Computed values

According to DFT-r2SCAN, Co₄NNbTe₄ (space group I4/m, no. 87) has a largest atomic magnetic moment of 1.59 μ_B, a μ_0M_s of 0.00 T, an absolute DOS spin polarization at EF of 0.00 % and a lowest energy among non-FM spin configurations, referenced to FM of -39 meV per magnetic atom.
According to r2SCAN+rVV10, CsAl3Sb2Te2 (space group I-4m2) has a calculated density of 4.50 g/cm³, a decomposition energy ΔEd (compound minus competing phases) of 32 meV/atom and an E_coh per atom of 3.40 eV per atom.
At the DFT-HSE06 level, O₂₃P₆Sb₂Te (space group R3̄, no. 148) shows a calculated min. direct gap of 3.29 eV and a calculated energy gap including spin-orbit interaction of 3.10 eV.
According to r2SCAN+U, Li₇O₁₂Ti₄ (space group P2/m, no. 10) has a ΔHf of -2.8 eV per atom.
At the DFT-r2SCAN level, CuMg₂(0 0 1) surface (space group Fddd, no. 70) shows a surface energy of 1.1 J/m2.
At the DFT-r2SCAN level, As₂BeSi₃ (space group P4̄m2, no. 115) shows a ΔHf of -0.2 eV per atom.
According to DFT-PBEsol, La3SbTe3 (space group P213) has a rigidity modulus of 35 GPa and a modulus of elasticity in tension of 87 GPa.
According to DFT-r2SCAN, CSi₃Ti₃W₂ (space group P6₃/mcm, no. 193) has an average volume per atom of 14 Å³ per atom.
At the DFT-HSE06 level, Ag11AlTcO4(PO4)3 (space group P1) shows a calculated min. direct gap of 1.69 eV.
At the DFT-r2SCAN level, Cs3Al11O18 (space group P-3m1) shows a magnetic moment of 0.0 μB/atom.
According to DFT-r2SCAN, N₃NiTh₂ (space group Immm, no. 71) (remark: the magnetic order is undecided) has a largest atomic magnetic moment of 0.48 μ_B, a μ_0M_s of 0.00 T, an absolute DOS spin polarization at EF of 0.00 % and a lowest energy among non-FM spin configurations, referenced to FM of -1 meV per magnetic atom.
At the DFT-r2SCAN level, B₂Co₃Y (space group P6/mmm, no. 191) shows a ΔHf of -0.4 eV per atom.
According to r2SCAN+rVV10, Cu₃PTe₄(1 0 2) surface (space group I4̄2m, no. 121) has a surface energy of 0.5 J/m2.
According to DFT-r2SCAN, GaGeMo (space group P6₁22, no. 178) (remark: +2.01 eV on another face) has a r²SCAN ΔE_ads(C) of 2.30 eV.
According to DFT-r2SCAN, Ir₂KO₄ (space group P2₁/m, no. 11) has a rigidity modulus of 34 GPa and a modulus of elasticity in tension of 91 GPa.
According to DFT-r2SCAN, H₆Mg₂Rh (space group Fm3̄m, no. 225) has a ΔHf of -0.3 eV per atom.
According to DFT-HSE06, silver sulphide (Ag₂S) (space group Pn3̄m, no. 224) has a calculated VBM–CBM gap of 2.6 eV. In experiments on Ag2S (α), the band gap is 0.9 eV (bulk, approximate).
At the r2SCAN+D4 level, LaSbSe₄ (space group P2₁/m, no. 11) shows an average volume per atom of 25 Å³ per atom.
At the r2SCAN+rVV10 level, Ce₄Si₃ (space group I4̄3d, no. 220) (remark: the magnetic order is undecided) shows a magnetic moment of 0.6 μB/atom.
At the DFT-r2SCAN level, Heusler InMgNi₂(2 2 1) surface (without spin polarization) shows a surface energy of 1.4 J/m2.
At the DFT-r2SCAN level, Al₄Ni₃O₉ (space group C2/m, no. 12) shows a calculated density of 4.79 g/cm³, a decomposition energy ΔEd (compound minus competing phases) of 34 meV/atom and an E_coh per atom of 5.85 eV per atom.
According to DFT-r2SCAN, Al₈La₇O₂₄Th(011̄2) surface (space group R32, no. 155) has a surface energy of 1.5 J/m2.
At the DFT-r2SCAN level, Al₂Ir₃Li₂Ru₃Sn₃Ta₅(3 0 2̄) surface (space group C2, no. 5) shows a surface energy of 2.2 J/m2.
According to DFT-r2SCAN, Ca₂O₃Sr (space group Immm, no. 71) has a calculated density of 4.00 g/cm³, a decomposition energy ΔEd (compound minus competing phases) of 30 meV/atom and an E_coh per atom of 5.52 eV per atom.
According to DFT-r2SCAN, AgScZrTiTe6 (space group P312) has a ΔHf of -0.9 eV per atom.
At the DFT-r2SCAN level, LaO₄U (space group I4₁/amd, no. 141) shows a largest atomic magnetic moment of 0.97 μ_B, a μ_0M_s of 0.14 T and a lowest energy among non-FM spin configurations, referenced to FM of 5 meV per magnetic atom.
At the r2SCANh level, BeCa₁₆La₇O₄₈Sb₈ (space group P1, no. 1) shows a ΔHf of -2.8 eV per atom.
According to DFT-r2SCAN, titanium monoxide (TiO) (space group C2/m, no. 12) has an average volume per atom of 11 Å³ per atom. Measurements on TiO (Fm-3m) find a volume of 9.89 Å³/atom (diffraction).
At the DFT-r2SCAN level, AsPPd (space group P2₁3, no. 198) shows a ΔHf of -0.4 eV per atom.
At the DFT-r2SCAN level, SSi₂₉ (space group I4̄, no. 82) shows a calculated density of 2.33 g/cm³, an E_coh per atom of 4.56 eV per atom and an electronic density of states at the Fermi level N(EF) of 0.097 per eV per atom.
At the r2SCANh level, BeGa₂₃Nb₅O₄₈P (space group Cm, no. 8) (remark: the magnetic order is undecided) shows a magnetic moment of 0.0 μB/atom.
According to DFT-r2SCAN, As₂ZnZr (space group Pmmn, no. 59) has a rigidity modulus of 53 GPa and a modulus of elasticity in tension of 137 GPa.